First-principles data

TPSS run on cubic KZnF₃, external pressure of 10 GPa finished: average volume per atom = 12.4 Å^3/atom [experiment: KZnF3 (Pm-3m) at ambient pressure: volume = 13.29 Å³/atom (diffraction)]
HISS run on WMo₂ in P-1, (010) in-plane biaxial strain of +3%, no out-of-plane cell relaxation finished: DOS within ~0.2 eV of EF = 0.350 states/eV per atom, E_strained − E_unstrained = 59.69 meV atom⁻¹, avg. in-plane stress (+ = tension) = 19.26 GPa
PBEsol+D3 run on wurtzite BeO, external pressure of 6 GPa finished: computed electronic band gap = 7.72 eV [experiment: BeO (wurtzite, P63mc) at ambient pressure: band gap = 10.6 eV]
PBEsol run on HfAg₅ in P4/mmm, (001)-plane biaxial strain: -1% finished: DOS within ~0.2 eV of EF = 0.518 states/eV per atom, E_strained − E_unstrained = 1.199 meV atom⁻¹, avg. in-plane stress (+ = tension) = -1.103 GPa
HSE06 run on Ca₂Ag₃ in Immm finished: computed electronic band gap = 0.00 eV
PBEsol run on La₂Co₂RhNi in C2/m finished: formation enthalpy = -0.29 eV per atom
DD-RSH-CAM+SOC run on Li₆YLuAs₄ in C2/m, (100) in-plane biaxial strain of +3%, no out-of-plane cell relaxation finished: computed smallest direct gap = 0.651 eV
r²SCAN+D3(BJ) run on PdO₂ in P-3m1 (remark: doubtful: two programs disagree under rev-vdW-DF2) finished: lattice thermal conductivity κL along c at room temperature = 6.166 W/m-K
PBEsol run on CdHg₂Zn₂S₅ in R3m finished: elastic modulus C33 = 122.1 GPa, elastic modulus C44 = 18.07 GPa, ν (Hill average) = 0.356, vL (polycrystal) = 3.966 km s⁻¹, shear sound speed (polycrystalline) = 1.876 km s⁻¹, elastic-constant Debye temperature TD = 222.1 K
r2SCAN run on La2Ir3Ge in R-3m finished: DOS within ~0.2 eV of EF = 0.566 states/eV per atom
PBEsol+DMFT run on B2 TiAl finished: highest long-lived on-site d-electron moment in the paramagnetic (PM) phase = 0.289 μB, maximum instantaneous local moment of a d shell = 1.663 μB, mass enhancement m*/m = 1.252
r2SCAN run on Ba₂CuAgO₃ in Cm finished: theoretical density = 5.345 g/cc, mean distance to the closest neighbouring atom = 2.056 Å, unit cell dimension a = 13.66 Å, b = 4.057 Å, cell parameter along the c axis = 5.766 Å, angle β between the conventional lattice vectors a and c = 106.1 degrees
HSE06 run on LaTaAs in P4/nmm, on the lattice of LaZrAs finished: computed electronic band gap = 0.00 eV
Stillinger-Weber (force field) run on CdHg₂Zn₃Te₆ in P3m1 finished: bulk modulus B = 48 GPa
r2SCAN run on NaGeCl₃ in R3c, (0001) in-plane biaxial strain of +2.25%, no out-of-plane cell relaxation finished: static k value = 4.4
r2SCAN run on Zn₂Si₂SbAs₃ in C2 finished: formation enthalpy = -0.20 eV per atom
SOGGA run on SrHgSi in P6₃/mmc, uniaxial ε_[0001] = +2.4%, ε⊥ = 0 finished: E_strained − E_unstrained = 2.608 meV atom⁻¹, uniaxial stress σ (positive in tension) = 1.248 GPa
PET-OMat-S (machine-learned potential) run on HfTiGe4 in Amm2, -2.4% biaxial strain in the (001) plane finished: average volume per atom = 16.8 Å^3/atom
LDA run on TiIrPt₂ in P4/mmm finished: formation enthalpy = -0.84 eV per atom
LDA+U run on MnScAlS₂Se₂ in P1 finished: electron effective mass = 1.41 m0
rVV10 run on Na₂RuCl₆ in R-3 finished: average volume per atom = 23.2 Å^3/atom
PBEsol run on Sc₂HfN in Immm, (001)-plane biaxial strain: +1.2% finished: lowest optical-branch frequency at the BZ center (negative for an imaginary mode) = 151.6 cm-1
PBEsol run on Zn₃TeS₂ in I2₁2₁2₁, (001)-plane biaxial strain: +2% (remark: without LO-TO splitting) finished: top zone-centre optical mode = 311 cm-1
PBEsol run on In₂Al₂PSb₃ in P3m1, with the lattice vectors of In₂Ga₂PSb₃ (remark: without LO-TO splitting) finished: top zone-centre optical mode = 408 cm-1